Computed values

A Tl dopant on a Pb site (TlPb) in Nb2PbSrO6 in Fm-3m (substitution level 1/4) was studied in r2SCAN, where its a-axis length equals 8.092 Å and its volume change per atom equals -0.140 %.

Within PBEsol, a N dopant on an O site (NO) (site 2 of 6) in ZrHf3O8 in Pmm2 (substitution level 1/16) is found to have an a-axis length of 3.572 Å, a b lattice parameter of 7.238 Å, a lattice parameter c of 5.132 Å, an average bond length at the dopant site (2 nearest neighbors) of 2.078 Å and a volume change per atom of 0.647 %.

Within PBE, Sn3Ge2Si in P3m1 is found to have an a-axis length of 4.353 Å and a lattice parameter c of 10.66 Å.

Within PBE, In3NAsSb in P1 is found to have an a-axis length of 4.156 Å, a b lattice parameter of 5.936 Å, a lattice parameter c of 7.307 Å, a D_calc of 5.879 g cm⁻³, an average nearest-neighbour interatomic distance of 2.398 Å and an average bond length from N to its 4 closest atoms of 2.267 Å.

Within r2SCAN, Pb2SSe in P4/mmm is found to have an a-axis length of 4.301 Å, a lattice parameter c of 6.078 Å, a D_calc of 7.760 g cm⁻³, an average nearest-neighbour interatomic distance of 3.039 Å and a min. internuclear distance of 3.039 Å.

Within LDA, sphalerite-type ZnTe is found to have an a-axis length of 6.005 Å. When it is measured, a = 6.104 Å (sphalerite).

La2Zr2O7 in Fd-3m was studied in PBEsol, where its a-axis length equals 10.74 Å. In experiments on it, a = 10.808 Å (diffraction).

Ni substituting for Zn (14-fold site) in Y2Zn17 in R-3m (2.94% Ni) was studied in r2SCAN, where its a-axis length equals 8.828 Å, its lattice parameter c equals 12.97 Å, its average bond length at the dopant site (14 nearest neighbors) equals 2.775 Å and its volume change per atom equals -0.718 %.

Within r2SCAN, HfSi7C8 in Pm is found to have an a-axis length of 5.449 Å, a b lattice parameter of 3.135 Å and a lattice parameter c of 10.30 Å.

Within PBE+D3(BJ), a Te dopant on a S site (TeS) in GaIn3Se3S in P3m1 (substitution level 1/4) is found to have an a-axis length of 3.946 Å, a lattice parameter c of 16.76 Å, an average bond length at the dopant site (3 nearest neighbors) of 2.805 Å and a volume change per atom of 2.473 %.

An O dopant on a N site (ON) (site 3 of 5) in CrW4N5 in Amm2 (doped with 20% oxygen) was studied in PBEsol, where its a-axis length equals 2.860 Å, its b lattice parameter equals 2.836 Å, its lattice parameter c equals 24.52 Å, its average bond length at the dopant site (6 nearest neighbors) equals 2.224 Å and its volume change per atom equals 2.851 %.

Within PBEsol, Au2Ni3 in R-3m is found to have an a-axis length of 2.720 Å, a lattice parameter c of 31.28 Å, a D_calc of 14.17 g cm⁻³, an average nearest-neighbour interatomic distance of 2.549 Å and a min. internuclear distance of 2.388 Å.